{"formula": "ordered Si0.125Ge0.875", "sg": "Cm", "case": "external pressure of 2 GPa", "xc": "DFT (r2SCAN)", "V/N [A^3/atom]": 22}
{"formula": "CdCo5O6", "sg": "P3m1", "case": "external pressure of 8 GPa", "xc": "DFT (PBE)", "remark": "doubtful", "density of states N(E) averaged over approximately EF ± 0.4 eV [states/eV per atom]": 0.796, "spin polarisation in the vicinity of the Fermi level [%]": -58.27}
{"formula": "HfTi6C7", "sg": "R-3m", "case": "(0001) biaxial strain, ε = -4.5%", "xc": "DFT (r2SCAN)", "calculated bandgap energy [eV]": 0.0}
{"formula": "InCl (indium monochloride)", "case": "two-dimensional (2D) nanosheet", "xc": "DFT (PBEsol)", "ionization potential (IP) [eV]": 5.2}
{"formula": "SiC (carborundum)", "sg": "Imm2", "case": "(001) biaxial strain, ε = -3%", "xc": "DFT (PBE)", "maximum first-shell C–neighbour separation r_max [angstrom]": 1.601, "lattice strain perpendicular to the (001) planes [%]": 1.704}
{"formula": "zinc-blende TaN", "sg": "F-43m", "xc": "PW91", "remark": "doubtful: it includes the strain energy of another functional's geometry", "energy per atom referenced to the P-62m structure [meV atom⁻¹]": 495.5}
{"formula": "BaCu2PAs", "sg": "I4mm", "xc": "DFT (r2SCAN)", "density of states N(E) averaged over approximately EF ± 0.2 eV [states/eV per atom]": 0.453}
{"formula": "Sc3Ta3Al2N2", "sg": "Amm2", "case": "+3% axial strain along [100] at fixed cross-section", "xc": "DFT (PBEsol)", "calculated bandgap energy [eV]": 0.0}
{"formula": "SnSi2", "sg": "Cm", "xc": "PET-OMat-S (machine-learned potential)", "V/N [A^3/atom]": 25}
{"formula": "LuGa3O6", "sg": "Cm", "xc": "HSEsol", "calculated direct band gap [eV]": 3.821}
{"formula": "β-trigermanium tetranitride", "sg": "P6_3/m", "xc": "HSE03", "calculated direct band gap [eV]": 3.065}
{"formula": "Au3Ag3Sb2", "sg": "P-6m2", "xc": "DFT-LDA", "density of states N(E) averaged over approximately EF ± 0.2 eV [states/eV per atom]": 0.289}
{"formula": "ordered MoS1.75Se0.25", "sg": "Cm", "xc": "r²SCAN+D3(BJ)", "hole effective mass (harmonic mean over directions) [mₑ]": 0.753}
{"formula": "tetragonal barium metatitanate", "sg": "P4mm", "case": "uniaxial strain ε = -3% along [001]", "xc": "DFT (PBEsol)", "hole effective mass (harmonic mean over directions) [mₑ]": 1.167}
{"formula": "In3Ga2AlP6", "sg": "P3m1", "case": "(0001) biaxial strain, ε = -2.4%", "xc": "DFT (PBEsol)", "strain energy Es [meV atom⁻¹]": 13.65, "mean biaxial stress (tension positive) [GPa]": -4.069}
{"formula": "TiGe", "sg": "F-43m", "xc": "DFT (PBEsol)", "remark": "without LO-TO splitting", "top zone-centre optical mode [cm^-1]": 253}
{"formula": "ordered Ga0.5Al0.5Sb", "sg": "P-4m2", "xc": "MACE-MPA-0+D3(BJ) (machine-learned potential)", "V/N [A^3/atom]": 29}
{"formula": "LaNbO4", "sg": "I41/a", "case": "+2% biaxial strain in the (001) plane", "xc": "DFT (PBEsol)", "remark": "doubtful", "average electron effective mass [mₑ]": 3.21}
{"formula": "In2AsSb", "sg": "P3m1", "xc": "DFT (PBE)", "density [g/cm^3]": 5.358, "average nearest-neighbor distance ⟨dNN⟩ [angstrom]": 2.734, "lattice parameter a [angstrom]": 4.525, "unit-cell parameter c [angstrom]": 7.450, "mean bond length between the In site and its 4 nearest neighbours [angstrom]": 2.780}
{"formula": "ordered AlAs0.25Sb0.75", "sg": "Cm", "case": "(010) biaxial strain, ε = +1.5%", "xc": "PBE0", "calculated bandgap energy [eV]": 2.0}
{"formula": "rock-salt stannous selenide", "xc": "PET-OMAD-S (machine-learned potential)", "V/N [A^3/atom]": 26, "lab value": "volume = 27.27 Å³/atom (diffraction)"}
{"formula": "Sr2BiNbO6", "sg": "P4/mmm", "xc": "WC", "formation energy [eV atom⁻¹]": -2.4}
{"formula": "VPtTe4", "sg": "P2/m", "case": "(100) biaxial strain, ε = -3%", "xc": "DFT-LDA", "density of states N(E) averaged over approximately EF ± 0.2 eV [states/eV per atom]": 0.575, "spin polarisation in the vicinity of the Fermi level [%]": 44.82, "largest local magnetic moment (spin contribution) [μB]": 1.525}
{"formula": "ordered InP0.25As0.5Sb0.25", "sg": "R3m", "case": "-2.25% biaxial (0001) strain at constant perpendicular cell length", "xc": "DFT (PBE)", "strain energy Es [meV atom⁻¹]": 11.57, "mean biaxial stress (tension positive) [GPa]": -2.838}
{"formula": "VTiCN", "sg": "R3m", "xc": "DFT (PBE)", "density of states N(E) averaged over approximately EF ± 0.2 eV [states/eV per atom]": 0.414, "Fermi velocity averaged over the Fermi surface [10⁵ m/s]": 4.344}
{"formula": "MnCo7", "sg": "P4/mmm", "case": "(001) biaxial strain, ε = +2.4%", "xc": "PET-OMat-S (machine-learned potential)", "V/N [A^3/atom]": 11}
{"formula": "Pd3Ag3Sn2", "sg": "Pmm2", "case": "+4.5% [010]/[100] shear strain", "xc": "DFT (PBE)", "calculated bandgap energy [eV]": 0.0}
{"formula": "ThCr2Si2-type BaRu2As2", "case": "(001) biaxial strain, ε = -0.75%", "xc": "DFT (PBE)", "V/N [A^3/atom]": 22}
{"formula": "2H-CuGaO2", "sg": "P63/mmc", "xc": "SCAN", "calculated bandgap energy [eV]": 1.2, "lab value": "CuGaO2 (delafossite): optical gap = 3.6 eV (direct absorption edge)"}
{"formula": "Rb5GdMo4O16", "sg": "P2/m", "xc": "PBE+U", "formation energy [eV atom⁻¹]": -2.4}
{"formula": "CoNiGeSi", "sg": "Pmn2_1", "xc": "DFT (PBEsol)", "lattice parameter a [angstrom]": 3.213, "unit cell dimension b [angstrom]": 5.257, "unit-cell parameter c [angstrom]": 5.794, "density [g/cm^3]": 7.411, "average nearest-neighbor distance ⟨dNN⟩ [angstrom]": 2.282}
{"formula": "ordered Ge0.25Si0.75", "sg": "R3m", "case": "(0001) biaxial strain, ε = -2%", "xc": "DFT (r2SCAN)", "strain energy Es [meV atom⁻¹]": 11.88, "mean biaxial stress (tension positive) [GPa]": -4.736}